RPBE run on CaMnTc2O6 in R3, compare: mixture finished: V_RPBE = 11.88 A^3/atom, energy of formation E_f at the RPBE level = -1.563 eV per atom, RPBE max. site moment = 4.04 μB
r2SCAN+U run on MgNi2F9 in P1 finished: V/N = 11.1 A^3/atom
DFT (PBE) run on Ti3Ru3SiP2 in P-62m finished: ΔH_f = -1.00 eV per atom
r2SCAN+U+rVV10 run on KVCl3 in P63/mmc finished: largest atom-resolved magnetic moment = 2.42 μB, μ_0M = 0.00 T, energy of the lowest non-ferromagnetic order relative to the ferromagnetic state = -130 meV per magnetic atom
DFT (PBE) run on CeAgSi2 in Cmcm finished: calculated band-gap energy = 0.00 eV
DFT (PBE) run on LiLuO2 in R-3m finished: V/N = 14.5 A^3/atom
DFT (r2SCAN) run on Li2Y3CuSn3 in Amm2 finished: net spin moment = 0.00 Bohr magnetons per atom
DFT (r2SCAN) run on LuRu3Si2 in P6/mmm finished: largest atom-resolved magnetic moment = 0.33 μB, μ_0M = 0.12 T, magnitude of the spin polarisation of the Fermi-level density of states = 20 %, energy of the lowest non-ferromagnetic order relative to the ferromagnetic state = 3 meV per magnetic atom
DFT (r2SCAN) run on YCo2B6 in Immm finished: density = 5.72 g/cm3, decomposition energy (negative if stable) = 40 meV/atom, cohesive energy = 6.09 eV per atom, density of states at the Fermi level = 0.26 per eV per atom
hybrid DFT (HSE06) run on Cs3Cu2Br2Cl3 in R32 finished: calculated band-gap energy = 3.86 eV
r2SCAN+U run on CaB2O4 (calcium metaborate) in P21, spin polarization neglected finished: V/N = 9.0 A^3/atom; vs measured: CaB2O4 (Pccn): volume 10.35 Å³/atom (diffraction)
r2SCAN+D4 run on AgBi3S5 in P63/mcm finished: density = 7.53 g/cm3; vs measured: AgBi3S5 (pavonite, C2/m): density 6.8 g/cm³ (calculated from X-ray cell)
r2SCANh run on ordered ZrI1.5Br0.5 in Cm finished: V/N = 32.5 A^3/atom
r2SCAN+U run on NiRhF6 in R-3 finished: gravimetric capacity when filled with Li = 95 mAh/g, average lithium insertion voltage = 4.80 V
r2SCAN+D4 run on NbTe2 (niobium(IV) telluride) in P-3m1 finished: V/N = 27.7 A^3/atom; vs measured: NbTe2 (C2/m): volume 26.20 Å³/atom (diffraction)
DFT (r2SCAN) run on Rb2LiFeF6 in Fm-3m finished: net spin moment = 0.00 Bohr magnetons per atom
r2SCAN linear response, mean field run on Li2ReO3 in P4/mmm finished: mean-field Néel temperature T_N from linear-response theory = 1550 K
r2SCAN+U fit to orders run on KNiFeF6 in P42/mmc finished: magnon bandwidth W from a fit to the energies of magnetic configurations = 91 meV, θ_CW (fit to energies of magnetic configurations) = -383 K, magnon velocity from energy mapping = 18.8 km s⁻¹, mean-field Néel temperature T_N from energy mapping = 409 K
PBEsol+DMFT at 600 K run on Mg5CoO6 in C2/m, double counting: following, kelvin: 600 finished: magnetic-ion contribution to the states at the poorer edge of the DMFT gap (0 if there is no gap or a wide band sets it) = 84 %, mean persistent Co moment (DMFT) = 2.9 μB
DFT (r2SCAN) run on CsLi2TlCl4 in I422 finished: density = 3.87 g/cm3, decomposition energy (negative if stable) = 72 meV/atom, cohesive energy = 3.22 eV per atom
DFT (r2SCAN) run on antifluorite disodium selenide in Fm-3m finished: net spin moment = 0.00 Bohr magnetons per atom
DFT (r2SCAN) run on Ti2S3 in R-3 finished: V/N = 17.7 A^3/atom
DFT (r2SCAN) run on ScVH4 in P63/mmc finished: V/N = 7.8 A^3/atom
DFT (r2SCAN) run on N-phase sodium niobium oxide finished: V/N = 12.0 A^3/atom; vs measured: volume 11.93 Å³/atom (84 K, diffraction)